Relaxed structures from a DFT study of interstitial Mn in TiO2 (P42/mnm)

They can include metastable forms and reference structures, such as a clean host or a free molecule. Learned potentials proposed many of the starting structures, and made any amorphous part.

A periodic cell (MnO52Ti26, charge +2, net moment 5 μB), relaxed in HSE06 with forces of up to 0.11 eV/Å left:
79
Lattice="9.1927 0 -2.9531 0 4.5963 -8.8593 4.5963 9.1927 0" pbc="T T T"
Ti 6.908 6.995 -10.385
O 8.273 10.027 -10.352
O 10.145 12.895 -10.366
O 8.244 5.492 -10.292
O 10.117 8.36 -10.306
Ti 11.482 11.392 -10.273
Mn 2.3 4.597 -8.852
Ti 9.333 4.627 -8.922
O 10.621 6.016 -8.894
O 1.285 6.227 -8.858
O 3.217 7.807 -8.857
O 7.821 7.817 -8.854
Ti 4.598 9.193 -8.853
O 12.386 12.353 -8.87
Ti 4.994 4.604 -8.846
O 6.058 6.044 -8.847
Ti 9.241 9.134 -8.789
O 5.98 10.579 -8.848
O 10.58 10.6 -8.834
O 7.912 12.16 -8.847
O 0.899 3.772 -7.456
O 3.705 5.423 -7.45
O 8.308 5.512 -7.399
Ti 2.252 7.08 -7.357
O 5.515 8.322 -7.373
O 10.112 8.295 -7.37
O 3.695 10.065 -7.368
O 12.914 10.082 -7.366
Ti 6.975 11.285 -7.36
Ti 11.628 11.465 -7.384
O 5.564 3.72 -7.326
Ti 6.97 6.972 -7.342
O 8.29 10.013 -7.337
Ti 4.519 4.593 -5.962
Ti 9.095 4.605 -5.996
O 3.183 3.173 -5.925
O 7.801 3.195 -5.9
O 5.992 6.037 -5.912
O 10.588 6.009 -5.925
O 3.223 7.799 -5.889
O 7.801 7.781 -5.874
Ti 4.621 9.176 -5.885
O 5.998 10.586 -5.876
O 10.589 10.595 -5.899
Ti 9.295 9.186 -5.803
O 10.099 3.778 -4.462
Ti 11.42 6.818 -4.457
Ti 6.828 6.884 -4.467
O 12.825 10.07 -4.473
Ti 2.3 2.299 -4.423
Ti 6.762 2.325 -4.415
O 0.893 3.71 -4.441
O 5.476 3.708 -4.433
O 3.698 5.488 -4.443
O 8.278 5.495 -4.429
Ti 2.369 6.906 -4.378
O 5.499 8.302 -4.403
O 10.082 8.278 -4.4
O 8.304 10.08 -4.405
O 3.199 3.204 -2.97
O 7.81 3.19 -2.965
Ti 4.576 4.614 -2.961
Ti 9.149 4.656 -3.01
O 5.974 5.991 -2.957
O 12.332 7.746 -2.952
Ti 13.396 9.186 -2.953
O 1.418 1.424 -2.921
O 6.003 1.437 -2.929
O 10.569 5.973 -2.945
O 3.205 7.753 -2.934
O 7.769 7.774 -2.905
Ti 4.678 9.197 -2.884
Ti 9.056 9.164 -2.877
Ti 2.221 2.505 -1.486
O 5.502 3.725 -1.478
O 3.682 5.468 -1.473
Ti 6.945 6.71 -1.488
O 3.702 0.825 -1.389
O 5.492 8.367 -1.395

A periodic cell (MnO52Ti26, charge +1, net moment 4 μB), relaxed in HSE06 with forces of up to 0.16 eV/Å left:
79
Lattice="9.1927 0 -2.9531 0 4.5963 -8.8593 4.5963 9.1927 0" pbc="T T T"
O 8.284 10.036 -10.363
O 10.163 12.879 -10.444
O 8.257 5.482 -10.303
Ti 6.862 6.95 -10.34
O 10.127 8.362 -10.314
Ti 11.457 11.415 -10.29
Ti 4.865 4.485 -8.852
Mn 2.358 4.618 -8.871
Ti 9.33 4.609 -8.926
O 6.056 6.046 -8.855
O 10.614 6.027 -8.887
O 1.296 6.217 -8.862
O 3.229 7.802 -8.863
O 7.821 7.816 -8.865
Ti 4.591 9.204 -8.85
O 5.989 10.599 -8.861
O 7.956 12.171 -8.855
O 12.402 12.355 -8.876
Ti 9.227 9.113 -8.801
O 10.58 10.625 -8.838
O 0.929 3.778 -7.462
O 3.691 5.462 -7.392
O 8.312 5.507 -7.404
Ti 6.899 6.908 -7.389
Ti 2.274 7.054 -7.352
O 5.515 8.327 -7.381
O 10.123 8.304 -7.385
O 8.297 10.022 -7.351
O 3.708 10.073 -7.377
O 12.922 10.086 -7.373
Ti 6.974 11.303 -7.367
Ti 11.613 11.487 -7.383
O 5.586 3.705 -7.265
Ti 4.572 4.623 -5.971
Ti 9.111 4.616 -5.999
O 3.19 3.176 -5.929
O 7.831 3.195 -5.895
O 6.005 6.044 -5.907
O 10.599 6.015 -5.933
O 3.229 7.812 -5.892
O 7.816 7.783 -5.891
Ti 4.618 9.191 -5.883
O 6.007 10.596 -5.891
O 10.611 10.593 -5.901
Ti 9.302 9.195 -5.824
O 0.905 3.717 -4.451
O 10.114 3.777 -4.468
Ti 11.43 6.83 -4.453
Ti 6.918 6.953 -4.484
O 12.847 10.073 -4.476
Ti 2.336 2.32 -4.444
Ti 6.801 2.346 -4.419
O 5.498 3.712 -4.42
O 3.708 5.497 -4.431
O 8.295 5.497 -4.437
Ti 2.379 6.9 -4.384
O 5.515 8.312 -4.414
O 10.097 8.281 -4.426
O 8.311 10.088 -4.436
O 3.207 3.217 -2.982
O 7.824 3.183 -2.967
Ti 4.605 4.638 -2.969
Ti 9.146 4.613 -3.01
O 5.989 5.998 -2.963
O 10.591 5.968 -2.958
O 12.366 7.746 -2.969
Ti 13.44 9.192 -2.963
O 1.418 1.436 -2.937
O 6.007 1.433 -2.949
O 3.217 7.761 -2.941
O 7.784 7.779 -2.926
Ti 4.696 9.204 -2.902
Ti 9.111 9.21 -2.885
O 3.692 0.871 -1.462
Ti 2.245 2.487 -1.51
O 5.509 3.723 -1.483
O 3.696 5.476 -1.479
Ti 6.943 6.716 -1.524
O 5.528 8.377 -1.409

A periodic cell (MnO52Ti26, charge +6, net moment 1 μB), relaxed in DD-RSH-CAM with forces of up to 0.18 eV/Å left:
79
Lattice="9.1927 0 -2.9531 0 4.5963 -8.8593 4.5963 9.1927 0" pbc="T T T"
Ti 6.811 6.799 -10.374
O 8.294 10.131 -10.352
Ti 11.509 11.504 -10.446
O 10.116 12.899 -10.374
O 8.314 5.47 -10.321
O 10.101 8.407 -10.314
Ti 9.229 4.392 -9.012
Ti 4.596 4.376 -8.909
O 5.864 6.037 -8.861
Ti 4.542 9.387 -8.914
Ti 9.275 9.525 -8.889
O 5.971 10.671 -8.912
O 10.647 10.693 -8.875
O 7.811 12.339 -8.896
O 12.457 12.371 -8.886
O 1.408 6.06 -8.844
O 8.132 7.709 -8.755
O 10.4 6.22 -8.686
O 3.339 7.687 -8.741
O 0.961 3.74 -7.451
O 5.552 3.664 -7.403
O 3.768 5.433 -7.373
O 8.321 5.353 -7.362
Ti 5.092 6.772 -7.384
Ti 2.066 7.026 -7.384
O 10.175 8.44 -7.395
O 5.529 8.519 -7.42
O 3.67 10.142 -7.405
O 8.293 10.124 -7.407
O 12.911 10.078 -7.389
Ti 6.904 11.476 -7.434
Ti 11.609 11.52 -7.361
Mn 9.131 6.982 -7.303
O 10.403 6.186 -6.116
O 3.408 7.641 -6.051
O 8.132 7.726 -5.982
O 3.232 3.149 -5.929
O 7.887 3.163 -5.888
Ti 4.653 4.333 -5.878
O 5.901 6.024 -5.929
Ti 4.669 9.402 -5.913
Ti 9.25 9.402 -5.857
O 5.987 10.696 -5.917
O 10.648 10.675 -5.914
Ti 9.343 4.385 -5.778
Ti 6.948 6.877 -4.554
O 8.316 5.437 -4.477
Ti 2.705 6.843 -4.483
O 5.577 8.363 -4.507
O 12.933 10.091 -4.463
Ti 2.326 2.35 -4.374
Ti 6.991 2.297 -4.394
O 5.562 3.67 -4.408
O 0.949 3.763 -4.442
O 3.73 5.386 -4.441
Ti 11.464 7.041 -4.447
O 10.166 8.415 -4.436
O 8.306 10.106 -4.425
O 10.184 3.739 -4.349
O 6.047 6.032 -3.051
Ti 9.179 0.102 -3.023
Ti 9.104 4.662 -2.963
O 10.602 6.075 -3.008
O 3.287 7.748 -2.986
O 7.816 7.774 -3.037
O 12.408 7.81 -3.024
Ti 9.136 9.113 -2.976
Ti 4.734 9.201 -3.013
O 6.033 1.426 -2.919
O 1.437 1.454 -2.948
O 3.25 3.169 -2.93
O 7.814 3.18 -2.904
Ti 4.687 4.542 -2.905
O 3.685 5.48 -1.553
Ti 6.808 6.931 -1.572
O 3.696 0.827 -1.482
O 5.537 8.351 -1.508
Ti 2.476 2.223 -1.435
O 5.549 3.751 -1.441

A periodic cell (MnO52Ti26, charge +1, net moment 2 μB), relaxed in DD-RSH-CAM with forces of up to 0.14 eV/Å left:
79
Lattice="9.1927 0 -2.9531 0 4.5963 -8.8593 4.5963 9.1927 0" pbc="T T T"
Ti 6.888 7.007 -10.39
O 10.171 12.885 -10.386
O 8.25 5.484 -10.291
O 10.056 8.383 -10.328
O 8.272 10.079 -10.336
Ti 11.527 11.385 -10.301
Mn 2.317 4.628 -8.856
Ti 5.013 4.566 -8.871
O 6.061 6.037 -8.861
O 1.247 6.082 -8.859
O 3.252 7.792 -8.857
O 7.805 7.822 -8.864
Ti 4.558 9.149 -8.866
Ti 9.222 9.161 -8.85
O 5.993 10.588 -8.861
O 7.867 12.28 -8.862
O 12.42 12.349 -8.877
Ti 9.306 4.676 -8.843
O 10.605 6.026 -8.815
O 10.617 10.607 -8.841
O 0.999 3.809 -7.493
O 3.704 5.363 -7.497
O 8.32 5.507 -7.411
Ti 6.969 6.946 -7.36
Ti 2.307 6.986 -7.355
O 5.515 8.314 -7.377
O 10.099 8.319 -7.371
O 3.712 10.057 -7.377
O 8.299 10.064 -7.359
Ti 11.64 11.466 -7.399
O 5.59 3.71 -7.346
O 12.945 10.092 -7.348
Ti 6.892 11.316 -7.348
Ti 4.558 4.591 -5.953
O 3.203 3.178 -5.935
O 7.809 3.19 -5.903
Ti 9.146 4.586 -5.902
O 5.999 6.038 -5.939
O 10.602 6.021 -5.907
O 7.803 7.787 -5.899
Ti 4.614 9.111 -5.889
Ti 9.271 9.231 -5.876
O 6.001 10.605 -5.906
O 10.6 10.603 -5.907
O 3.247 7.837 -5.796
O 5.497 3.726 -4.466
O 10.052 3.794 -4.451
O 3.725 5.504 -4.472
Ti 6.9 6.876 -4.474
Ti 11.442 6.874 -4.467
O 12.842 10.065 -4.472
Ti 2.323 2.342 -4.44
Ti 6.787 2.341 -4.43
O 0.893 3.718 -4.446
O 8.271 5.507 -4.443
Ti 2.348 6.941 -4.384
O 5.523 8.315 -4.401
O 10.083 8.298 -4.412
O 8.314 10.074 -4.413
O 3.232 3.242 -3.073
O 1.416 1.425 -2.988
O 7.789 3.194 -2.969
Ti 4.529 4.618 -2.979
Ti 9.234 4.61 -2.975
O 5.982 6.011 -2.971
O 12.373 7.748 -2.955
O 5.995 1.444 -2.941
O 10.595 5.993 -2.949
O 3.222 7.764 -2.914
O 7.79 7.766 -2.945
Ti 9.096 9.143 -2.938
Ti 4.709 9.245 -2.93
Ti 13.438 9.233 -2.946
Ti 2.307 2.398 -1.497
O 5.499 3.724 -1.495
O 3.698 5.465 -1.484
Ti 6.891 6.717 -1.519
O 3.693 0.758 -1.364
O 5.59 8.403 -1.377
